DFT results

[PBEsol] Mg₂Zn₃Se₄Te (space group Imm2), at 8 GPa: calculated lowest direct band-gap energy E_dir = 1.607 eV
[GFN1-xTB (tight binding)] In2Ga2P3As (space group Fmm2): volume per atom = 24.2 Å³ per atom
[r²SCAN] Ba₂LaTaO₆ (space group C2/m) (remark: without LO-TO splitting): highest phonon wavenumber at q = 0 (without LO–TO splitting) = 784 cm^-1
[rVV10] HfPt₂S₂Se₄ (space group P3m1) (remark: doubtful: the gap is so narrow that the bands may be crossed or inverted): calculated Eg = 0.14 eV
[rev-vdW-DF2] Cu₂GaBTe₄ (space group I4̄): volume per atom = 25.4 Å³ per atom
[PBEsol] TiRuW₂N₄ (space group Amm2): volume per atom = 9.9 Å³ per atom
[r²SCAN] ZnGa₂Se₄ (space group I4̄2m), on the lattice of ZnIn2Se4: calculated Eg = 1.07 eV; vs measured: unstrained ZnGa2Se4 (defective stannite, I-42m): band gap = 2.32 eV (single crystal, 298 K, optical absorption)
[HSE06] Sr₂LaNbO₆ (space group R3̄): formation enthalpy = -3.16 eV/atom
[PBEsol] Ti₃Ta₂NbMn₃Ru₃ (space group Cmm2): formation enthalpy = -0.46 eV/atom
[HSE06] MgPbPAs (space group I2₁2₁2₁): calculated Eg = 0.76 eV
[r²SCAN] Cd₃Cu (space group Pmm2), on the lattice of Ag3Cu: total EPC strength λ = 0.220, electronic mean free path at T = 300 K = 28.50 nm
[BEEF-vdW] Sc₂RuP (space group Amm2): formation enthalpy = -0.91 eV/atom
[MACE-MPA-0 (machine-learned potential)] ordered TaAs₁.₂₅P₀.₇₅ (space group P1): S-wave velocity of the polycrystalline material = 2.908 km/s, θD^el = 372.5 K
[PBEsol+DMFT] CsNaMoCl₆ (space group P312), +2.4% biaxial strain in the (0001) plane: largest local d moment surviving at long times in the paramagnet = 1.856 μ_B, maximum equal-time d-shell moment = 2.250 μ_B
[PBEsol] Cs₂BrClF₄ (space group P2/m) (remark: doubtful): me* = 3.09 m₀
[MVS] AgMg2AlTe4 (space group I-42m), at 1.5 GPa: calculated lowest direct band-gap energy E_dir = 2.930 eV
[LDA] Sr₂Mg₂HfScPt₄ (space group C222): density of states N(E) averaged over approximately EF ± 0.2 eV = 0.454 states/eV per atom
[PBEsol] RbTaSI₄ (space group C2): formation enthalpy = -1.01 eV/atom
[r²SCAN] Ca2Pd3Cu (space group R-3m): ρ0λ along c = 15.31 10⁻¹⁶ Ω m²
[TM] Mo₄ZrN₄ (space group I4/m): density of states N(E) averaged over approximately EF ± 0.2 eV = 0.466 states/eV per atom
[LDA] BeZnSeTe (space group P3m1), at 1 GPa: volume per atom = 21.1 Å³ per atom
[BEEF-vdW] Pb₂ZnO₃ (space group Immm): volume per atom = 16.4 Å³ per atom
[LDA] SrSc₂ZrO₆ (space group P3̄m1) (remark: doubtful): hole conductivity effective mass (directional harmonic mean) = 1.928 m₀
[MVS] SrInAs (space group P3m1): hole conductivity effective mass (directional harmonic mean) = 0.200 m₀